According to DFT-HSE06, Ce-doped wurtzite Zn$_{0.67}$Mg$_{0.33}$O with Ce on 4.17% of cation sites and charge-compensating vacancies on 4.17% of cation sites (relaxed lattice parameters and positions (zero stress), one Zn$_{28}$Mg$_{16}$Ce$_2$O$_{48}$ SQS, no configurational averaging) (remark: not checked against measurements) has a lattice constant a of 3.304 angstrom and a c-axis lattice constant of 5.099 angstrom.
According to r2SCAN+rVV10, bulk cubic perovskite SrVO3 (lattice relaxed to vanishing stress) (remark: not checked against measurements) has a lattice constant a of 3.820 Å.
At the DFT-r2SCAN level, Ca$_2$Cu$_6$P$_5$ [I4/mmm, No. 139] shows an a of 3.986 angstrom and a c lattice constant of 24.484 angstrom. In the lab, Ca2Cu6P5 (I4/mmm) shows a = 4.015, c = 24.657 Å.
At the DFT-PBEsol level, cerium-doped Pca2_1 HfO$_2$ (12.5% of cation sites) with the dopants filling neighbouring cation planes perpendicular to the polar c axis successively (Hf$_{28}$Ce$_4$O$_{64}$ supercell, cell shape and volume relaxed to zero stress) shows a lattice constant a of 5.264 angstrom, a lattice parameter b of 5.076 angstrom and a c-axis lattice constant of 5.099 angstrom.
At the DFT-r2SCAN level, vacancy-compensated Y-doped Pca2₁ ZrO$_2$, Y on 6.25% of cation sites and vacancies on 1.56% of O sites ((001) film, -3% biaxial strain, one Zr$_{30}$Y$_2$O$_{63}$ SQS) (remark: not checked against measurements) shows a lattice constant a of 5.137 angstrom, a lattice parameter b of 4.935 angstrom and a c-axis lattice constant of 5.231 angstrom.
According to DFT-PBEsol, wurtzite GaN with Mg on 33.3% of the cation sites and Ta on 16.7% of the cation sites (stress-free, one quasi-random Ga24Mg16Ta8N48 cell) (remark: not checked against measurements) has a lattice constant a of 3.306 angstrom and a c-axis lattice constant of 5.200 angstrom.
At the r2SCAN+rVV10 level, zinc blende Al0.67Sc0.33N with Ca on 18.8% of the cation sites and compensating vacancies on 6.25% of the N sites (stress-free, one quasi-random Al23Sc16Ca9N45 cell) (remark: not checked against measurements) shows a lattice constant a of 4.678 angstrom.
At the r2SCAN+rVV10 level, zinc blende Ga0.75Sc0.25N with In on 16.7% of the cation sites (stress-free, one quasi-random Ga28Sc12In8N48 cell) (remark: not checked against measurements) shows a lattice constant a of 4.663 angstrom.
According to RPBE, B2 RuGa [Pm-3m] has an a of 3.048 angstrom. Experimentally, it has a = 3.01 Å (diffraction).
At the DFT (LDA) level, AlN, layered hexagonal, buckling suppressed by constraint, cation-site dopants Mg (25%) and Ta (12.5%) (pinned to the wurtzite polymorph's (0001) surface mesh, biaxial in-plane strain of -1%, cation disorder from a single Al$_{30}$Mg$_{12}$Ta$_6$N$_{48}$ SQS) (remark: not checked against measurements) shows a lattice constant a of 3.169 angstrom and a c-axis lattice constant of 4.458 angstrom.
At the DFT-PBEsol level, wurtzite AlN alloyed with Mg and Ge at 12.5% and 12.5% of the cation sites, respectively (relaxed lattice parameters and positions (zero stress), one Al$_{36}$Mg$_6$Ge$_6$N$_{48}$ SQS, no configurational averaging) (remark: not checked against measurements) shows a lattice constant a of 3.147 angstrom and a c-axis lattice constant of 5.038 angstrom.
According to DFT-PBEsol, vacancy-compensated Sc-doped Pca2₁ Hf$_{0.5}$Zr$_{0.5}$O$_2$, Sc on 12.5% of cation sites and vacancies on 3.12% of O sites ((111) film, +2% biaxial strain, one Hf$_{14}$Zr$_{14}$Sc$_4$O$_{62}$ SQS) (remark: not checked against measurements; the polar phase is strongly distorted) has a lattice constant a of 5.246 angstrom, a lattice parameter b of 5.079 angstrom and a c-axis lattice constant of 5.106 angstrom.
At the DFT (LDA) level, cubic zinc-blende GaN with Hf substituted on 12.5% of the cation sites and 4.17% of the cation sites left vacant for charge compensation (relaxed lattice parameters and positions (zero stress), one Ga$_{40}$Hf$_6$N$_{48}$ SQS, no configurational averaging) (remark: not checked against measurements) shows a lattice constant a of 4.495 angstrom.
At the DFT-r2SCAN level, AlN, layered hexagonal, buckling suppressed by constraint, cation-site dopants Be (4.17%) and Hf (4.17%) (relaxed lattice parameters and positions (zero stress), one Al$_{44}$Be$_2$Hf$_2$N$_{48}$ SQS, no configurational averaging) (remark: not checked against measurements) shows a lattice constant a of 3.298 angstrom and a c-axis lattice constant of 4.185 angstrom.
According to DFT-r2SCAN, B1-phase GaN with Dy occupying 8.33% of cation sites (relaxed lattice parameters and positions (zero stress), one Ga$_{44}$Dy$_4$N$_{48}$ SQS, no configurational averaging) (remark: not checked against measurements) has a lattice constant a of 4.297 angstrom.
At the DFT-r2SCAN level, AlN, layered hexagonal, buckling suppressed by constraint, cation-site dopants Ca (4.17%) and Zr (4.17%) (relaxed lattice parameters and positions (zero stress), one Al$_{44}$Ca$_2$Zr$_2$N$_{48}$ SQS, no configurational averaging) (remark: not checked against measurements) shows a lattice constant a of 3.342 angstrom and a c-axis lattice constant of 4.214 angstrom.